Computed values

crystal  space group  system  theory  remark  result  experimental value
thortveitite-type zinc pyrophosphate  -  -  r2SCAN meta-GGA  -  r2SCAN electronic dielectric constant 3.03  -
TaSeS  P-3m1  -  r2SCAN+rVV10  -  magnetization M 0.00 μB/atom  -
RbSeO2F  P3_1  -  r2SCAN meta-GGA  -  mass per unit volume 3.95 g/cc; formation energy ΔEcp relative to the most competing phases -38 meV atom⁻¹; cohesive energy 3.63 eV/atom  -
HfCl (hafnium monochloride)  R-3m  -  rev-vdW-DF2  -  average volume per atom 21.7 Å³ per atom  -
ScIr2Al  Fm-3m  -  DFT (PBEsol)  -  E_f -0.99 eV/atom  -
CsLuO2  R-3m  carriers: electrons  PBEsol, with the gap widened to HSE06's  -  ε∞ (scissor-corrected to the HSE06 gap) 3.8; total (electronic + ionic) dielectric constant with the gap shifted to that of HSE06 22.4  -
ThGeO4  I41/amd  -  r2SCAN, of the electrons alone, at long wavelengths  -  index of refraction (n) 1.930; birefringence δ 0.077  refractive index = 1.954 (at 589 nm, along c, polarizing microscope)
LiAsO3  Pnma  -  r2SCAN meta-GGA  -  average volume per atom 8.4 Å³ per atom  LiAsO3 (R-3): volume = 9.48 Å³/atom (diffraction)
ThGeSe  I4/mmm  -  DFT (PBEsol)  -  minimum eigenvalue of the electron-phonon resistivity tensor ρe-ph at 300 K 20.70 uOhm cm; resistivity anisotropy ρ_max/ρ_min 4.50; phonon-limited electrical resistivity at 77 K from the Ziman formula 5.79 uOhm cm; relative temperature coefficient of the electron-phonon resistivity, d(ln ρ)/dT, at 300 K 0.34 % per K; electron momentum relaxation time at 300 K (Drude model) 10.7 fs; Drude plasma frequency ωp from PBEsol 4.04 eV  -
V2Be3B  P63/mmc  -  r2SCAN meta-GGA  -  ω_max(Γ) without LO-TO splitting 834 1/cm; lowest optical phonon frequency 239 1/cm; rms vibrational wavenumber 478 1/cm  -
YSc3B2  P6/mmm  -  DFT (PBEsol)  -  magnetization M 0.00 μB/atom  -
CsClO3  R3m  -  r2SCAN meta-GGA  -  high-frequency dielectric constant ε∞ 2.44; frequency of the lowest Γ-point optical mode 79 1/cm; top of the phonon spectrum at Γ with the LO–TO correction applied 1016 1/cm; mean infrared-active phonon frequency 93 1/cm  -
MnCu2P2  P-3m1  -  r2SCAN meta-GGA  -  √⟨v_F²⟩ 7.25 10⁵ m/s; squared plasma energy (ħω_p)² of the majority spin channel less that of the minority channel 16.8 eV²  -
PdSeS  P2_13  wavelength: 633, thickness: 10  r2SCAN, from the optical spectrum  -  conduction-electron plasma energy 3.44 eV  -
Rb2CaH4  I4/mmm  -  r2SCAN meta-GGA  -  E_f -0.43 eV/atom  -
BiTe2  P4/nmm  no spin  r2SCAN meta-GGA  -  average volume per atom 31.9 Å³ per atom  -
CuAlSi2As4  I-42m  -  r2SCAN meta-GGA  -  mass per unit volume 4.40 g/cc; formation energy ΔEcp relative to the most competing phases 33 meV atom⁻¹; cohesive energy 3.75 eV/atom  -
NbAs2S2  R-3m  -  r2SCAN+D3  -  average volume per atom 21.0 Å³ per atom  -
Cs2Mo3O9(TeO3)  P63  -  r2SCAN meta-GGA  -  mass per unit volume 4.94 g/cc; formation energy ΔEcp relative to the most competing phases -12 meV atom⁻¹; cohesive energy 5.07 eV/atom  -
KNaTiO3  C2/c  -  HSE06 hybrid DFT  -  computed Eg (direct) 5.48 eV  -
YAlC  Cmcm  -  r2SCAN+rVV10  -  E_f -0.34 eV/atom  -
ThU3B8  P6/mmm  -  r2SCAN meta-GGA  -  mass per unit volume 12.20 g/cc; formation energy ΔEcp relative to the most competing phases 60 meV atom⁻¹; cohesive energy 6.51 eV/atom; electronic density of states at the Fermi level N(EF) 0.61 per eV per atom  -
Th2O2Te  I4/mmm  -  r2SCAN+rVV10  -  average volume per atom 20.6 Å³ per atom  -
K4Ge(P2S6)2  C2/c  -  r2SCAN+rVV10  without LO-TO splitting  highest phonon wavenumber at q = 0 (without LO–TO splitting) 683 1/cm  -
ordered In0.5Ga0.5Te  I4/mcm  -  HSE06+D3  -  magnetization M 0.00 μB/atom  -
zinc blende ZnO  -  -  HSE06 hybrid DFT  -  computed VBM–CBM gap 2.41 eV  band gap = 3.27 eV (zinc blende)
AgMoO2(AsO4)  Pna2_1  -  r2SCAN meta-GGA  -  magnetization M 0.00 μB/atom  -
TlSbS2 (thallium antimony sulfide)  C2/c  -  DFT (PBE)  -  average volume per atom 30.8 Å³ per atom  TlSbS2 (P-1): volume = 26.66 Å³/atom (diffraction)
SrPb3  Pm-3m  -  r2SCAN meta-GGA  -  solar absorptivity of a planar surface 18 %; −ε1/ε2 at 555 nm 1.81; power reflection coefficient at 555 nm 82 %; T_vis (daylight, 10 nm thick film) 23 %; polarization contrast in reflectance at 555 nm 0 points; middle principal plasma frequency normalised by the highest 0.97  -
half-Heusler HfIrSb  F-43m  -  r2SCAN+rVV10  -  frequency of the lowest Γ-point optical mode 166 1/cm; top of the phonon spectrum at Γ with the LO–TO correction applied 208 1/cm  -
Tl2LaTe3  P-3m1  -  r2SCAN+rVV10  -  mass per unit volume 7.20 g/cc; formation energy ΔEcp relative to the most competing phases 92 meV atom⁻¹; cohesive energy 3.65 eV/atom; electronic density of states at the Fermi level N(EF) 0.46 per eV per atom  -
RbBiMo2O8 (rubidium bismuth molybdate)  Pccm  -  r2SCAN meta-GGA  -  electron DOS mass 4.30 m0; smallest principal value of the conduction-band effective mass tensor 0.54 m0; vertical energy gap from the conduction band edge to the next band up 0.25 eV; valence-band DOS effective mass 1.98 m0; smallest principal effective mass of holes 0.48 m0; separation ΔE between the top valence band and the next lower band at the hole band edge 0.59 eV  -